First-principles data

Task: estimate the HSE result for the (010) surface of Pb3CdSeTe3 in Cm (8.8 Å film).
Answer: mean distance to the nearest neighbour 2.869 Å, distance between the film's outermost nuclei 7.573 Å and shortest distance between two atoms 2.683 Å

Task: estimate the r2SCAN+SOC result for HfZrNb2N4 in P-6m2.
Answer: density of states within about 0.4 eV of the Fermi level 0.363 states/eV per atom

Q: What does HSE give for Sb substituting for In in YInO3 in P63cm (1 in 6)?
A: The theoretical widest gap near the Fermi level is 2.178 eV and the theoretical gap between filled and empty levels is 2.178 eV.
In experiments on undoped YInO3 (P63cm), the band gap is 3.8 eV (powder, diffuse reflectance edge).

Q: What does r²SCAN give for Sr<sub>2</sub>Te<sub>3</sub>Se<sub>3</sub> in Cm (remark: doubtful)?
A: The hole mass (harmonic mean over directions) is 0.495 m_e.